cubic BaZrO3 (Pm-3m), -1% biaxial strain in the (110) plane
functional: r²SCAN
m_e*: 0.51 m0

BaCaHf2O6 (Fm-3m)
functional: GGA-PBEsol
m_e*: 0.49 m0

Br2CuFeI2 (No. 1), +1% (001) biaxial strain
functional: GGA-PBEsol
m_e*: 3.99 m0

Br5Cs2HfI (No. 107)
functional: r²SCAN+rVV10
remark: doubtful
m_e*: 1.36 m0

AlLa2LuO6 (No. 6)
functional: r²SCAN
m_e*: 0.55 m0

C8H6N2O2S4 (No. 2), external pressure of 1 GPa
functional: r²SCAN-L
m_e*: 0.99 m0

AlN (Fm-3m), -3% uniaxial strain along [110]
functional: HSE12
m_e*: 0.35 m0

bismuth oxyselenide (No. 71), lattice parameters set to Bi2O2S values
functional: r²SCAN
remark: doubtful: a control may not isolate what it is meant to, or may not be quite as described
m_e*: 0.18 m0
lab value: unstrained Bi2O2Se (body-centred tetragonal, I4/mmm): electron mass 0.14 m_e (single crystal, in the basal plane, 10 K, ARPES)

Rb3TaSeTe3 (Cm), Cm order with 47% unlike pairs
functional: r²SCAN
m_e*: 1.00 m0

ordered Mg0.5Cd0.5Te (No. 38)
functional: r²SCAN+D3(BJ)
m_e*: 0.18 m0

2H β-CCuNS
functional: GGA-PBEsol
m_e*: 0.77 m0

Na2CdGeS4 (I-42m)
functional: AM05
m_e*: 0.26 m0

Ge2O3 (No. 62)
functional: r²SCAN+rVV10
m_e*: 0.85 m0

methyl cyanide (No. 14), external pressure of 6 GPa
functional: rVV10
m_e*: 1.35 m0

GaBN2 (P-6m2)
functional: rev-vdW-DF2
m_e*: 0.58 m0

lead tetroxide (No. 55)
functional: r²SCAN
m_e*: 0.55 m0